{"formula": "InTe", "sg": "R3m", "case": "neutral In vacancy (site 1 of 2), under +1.2% of biaxial strain in the (0001) plane, 28-atom cell", "xc": "PBE+D3(BJ)", "computed energy of the lowest unoccupied state relative to the highest occupied state [eV]": 0.000}
{"formula": "WMo3STe7", "sg": "P3m1", "xc": "DFT (LDA)", "computed energy of the lowest unoccupied state relative to the highest occupied state [eV]": 0.000}
{"formula": "InGa2As3", "sg": "R3", "case": "titanium-for-indium substitution (Ti_{In}) (site 2 of 2), sublattice concentration 1/4", "xc": "HSE03", "computed energy of the lowest unoccupied state relative to the highest occupied state [eV]": 0.284, "net μ_spin per cell [Bohr magnetons]": 0.999, "largest on-site spin moment [Bohr magnetons]": 0.882}
{"formula": "Ga5AlAs6", "sg": "P3m1", "case": "neutral gallium-on-arsenic antisite defect (Ga_{As}) (site 2 of 6), 36-atom host supercell", "xc": "DFT (PBE)", "remark": "doubtful: the moment doesn't fit the electron count, so bands are partly filled on this k-mesh", "computed energy of the lowest unoccupied state relative to the highest occupied state [eV]": 0.000}
{"formula": "Zr3GeO8", "sg": "I-42m", "case": "vanadium-for-zirconium substitution (4-fold site), 16.7% V doping", "xc": "hybrid DFT (HSE06)", "computed energy of the lowest unoccupied state relative to the highest occupied state [eV]": 2.977, "net μ_spin per cell [Bohr magnetons]": 1, "largest on-site spin moment [Bohr magnetons]": 0.976}
{"formula": "Bi2VAsO8", "sg": "C2", "case": "neutral H interstitial, 24-atom cell", "xc": "hybrid DFT (HSE06)", "computed energy of the lowest unoccupied state relative to the highest occupied state [eV]": 2.604, "net μ_spin per cell [Bohr magnetons]": 1, "largest on-site spin moment [Bohr magnetons]": 0.973}
{"formula": "In3GaPSb3", "sg": "Pmm2", "xc": "DFT (r2SCAN)", "computed energy of the lowest unoccupied state relative to the highest occupied state [eV]": 0.054}
{"formula": "In2AlN3", "sg": "P3m1", "case": "Si substituting for Al (site 2 of 2), 1 in 6", "xc": "DFT (PBEsol)", "computed energy of the lowest unoccupied state relative to the highest occupied state [eV]": 0.000}
{"formula": "Ge", "case": "gallium at a substitutional site (Ga_{Ge}), sublattice concentration 1/32", "xc": "DFT (PBE)", "computed energy of the lowest unoccupied state relative to the highest occupied state [eV]": 0.000}
{"formula": "In7GaAsSb7", "sg": "P1", "xc": "DFT (PBEsol)", "computed energy of the lowest unoccupied state relative to the highest occupied state [eV]": 0.017}
{"formula": "GeSi2", "sg": "P3m1", "case": "phosphorus-for-silicon substitution (P_{Si}) (next to 4 Si), sublattice concentration 1/16", "xc": "hybrid DFT (HSE06)", "computed energy of the lowest unoccupied state relative to the highest occupied state [eV]": 0.000}
{"formula": "Si-XII", "case": "gallium at a substitutional site (Ga_{Si}) (site 1 of 2), sublattice concentration 1/32", "xc": "DFT (r2SCAN)", "computed energy of the lowest unoccupied state relative to the highest occupied state [eV]": 0.000}
{"formula": "NiCu2", "sg": "Fm-3m", "xc": "vdW-DF-cx", "computed energy of the lowest unoccupied state relative to the highest occupied state [eV]": 0.000}
{"formula": "Ga4TeSe3", "sg": "P3m1", "case": "As substituting for Se (site 2 of 3), 8.33% As", "xc": "DFT (LDA)", "computed energy of the lowest unoccupied state relative to the highest occupied state [eV]": 0.000}
{"formula": "In2AlSb3", "sg": "P3m1", "case": "magnesium-for-indium substitution (Mg_{In}) (site 4 of 4), sublattice concentration 1/12", "xc": "DFT (PBEsol)", "computed energy of the lowest unoccupied state relative to the highest occupied state [eV]": 0.000}
{"formula": "SnSi7", "sg": "R3m", "case": "Co substituting for Si (site 4 of 7), under +1% of biaxial strain in the (0001) plane, 14.3% Co", "xc": "mBJ", "computed energy of the lowest unoccupied state relative to the highest occupied state [eV]": 0.000}
{"formula": "beta-MoSi2", "sg": "P6222", "case": "vanadium-for-molybdenum substitution, 16.7% V doping", "xc": "HSEsol", "computed energy of the lowest unoccupied state relative to the highest occupied state [eV]": 0.000, "largest on-site spin moment [Bohr magnetons]": 0.578}
{"formula": "ZrTe5", "sg": "Cmcm", "case": "neutral interstitial zirconium (Zr_{i}), 36-atom host supercell", "xc": "r2SCAN+D3(BJ)", "computed energy of the lowest unoccupied state relative to the highest occupied state [eV]": 0.000}
{"formula": "Ba2CoO4", "sg": "Pnma", "case": "neutral oxygen monovacancy (V_{O}) (3-fold site), 28-atom host supercell", "xc": "hybrid DFT (HSE06)", "remark": "not the ground state", "computed energy of the lowest unoccupied state relative to the highest occupied state [eV]": 1.191, "net μ_spin per cell [Bohr magnetons]": 18, "largest on-site spin moment [Bohr magnetons]": 3.033}
{"formula": "As3SbSe2Te4", "sg": "Pm", "case": "sulfur-for-selenium substitution (S_{Se}) (6-fold site), sublattice concentration 1/8", "xc": "DFT (PBEsol)", "computed energy of the lowest unoccupied state relative to the highest occupied state [eV]": 0.000}
{"formula": "Hg2ZnTe3", "sg": "P1", "xc": "RPBE", "computed energy of the lowest unoccupied state relative to the highest occupied state [eV]": 0.032}
{"formula": "In5P3Sb2", "sg": "Cm", "case": "sulfur-for-phosphorus substitution (S_{P}) (site 1 of 2), sublattice concentration 1/9", "xc": "DFT (PBEsol)", "computed energy of the lowest unoccupied state relative to the highest occupied state [eV]": 0.000}
{"formula": "InAlSb2", "sg": "R3m", "case": "germanium-for-aluminum substitution (Ge_{Al}), sublattice concentration 1/7", "xc": "DFT (LDA)", "computed energy of the lowest unoccupied state relative to the highest occupied state [eV]": 0.000}
{"formula": "HfSTe", "case": "free-standing 2D crystal", "xc": "RPBE", "computed energy of the lowest unoccupied state relative to the highest occupied state [eV]": 0.000}
{"formula": "TlGaPAs", "sg": "R3m", "case": "lead-for-gallium substitution (Pb_{Ga}), 14.3% Pb doping", "xc": "DFT (PBEsol)", "computed energy of the lowest unoccupied state relative to the highest occupied state [eV]": 0.000}
{"formula": "CuPt-ordered InGaSb2", "case": "silicon-for-indium substitution (Si_{In}), sublattice concentration 1/7", "xc": "RPBE", "computed energy of the lowest unoccupied state relative to the highest occupied state [eV]": 0.000}
{"formula": "AlPb2NbO6", "sg": "Pmm2", "case": "N substituting for O (site 4 of 5), 16.7% N", "xc": "rSCAN", "computed energy of the lowest unoccupied state relative to the highest occupied state [eV]": 0.000}
{"formula": "AlPO4", "sg": "I-4", "case": "tin-for-aluminum substitution (Sn_{Al}), sublattice concentration 1/5", "xc": "HSE06@PBE", "computed energy of the lowest unoccupied state relative to the highest occupied state [eV]": 1.396, "net μ_spin per cell [Bohr magnetons]": 1, "largest on-site spin moment [Bohr magnetons]": 0.267}
{"formula": "WMoS2Se2", "sg": "P-6m2", "case": "neutral Se interstitial, 24-atom cell", "xc": "DFT (PBEsol)", "computed energy of the lowest unoccupied state relative to the highest occupied state [eV]": 0.000}
{"formula": "Cd2SiGeAs4", "sg": "I-4", "case": "neutral silicon monovacancy (V_{Si}), 32-atom host supercell", "xc": "DFT (r2SCAN)", "computed energy of the lowest unoccupied state relative to the highest occupied state [eV]": 0.000}
{"formula": "graphite (C)", "sg": "P63/mmc", "case": "neutral interstitial carbon (C_{i}), 48-atom host supercell", "xc": "vdW-DF-C09", "computed energy of the lowest unoccupied state relative to the highest occupied state [eV]": 0.000}
{"formula": "In2Ga3N5", "sg": "R3m", "xc": "DFT (PBEsol)", "computed energy of the lowest unoccupied state relative to the highest occupied state [eV]": 0.173, "computed maximum bandgap in the neighbourhood of the Fermi energy [eV]": 0.226, "observed": "In2Ga3N5 (alloy, P63mc): band gap = 2.05 eV (film, optical transmission)"}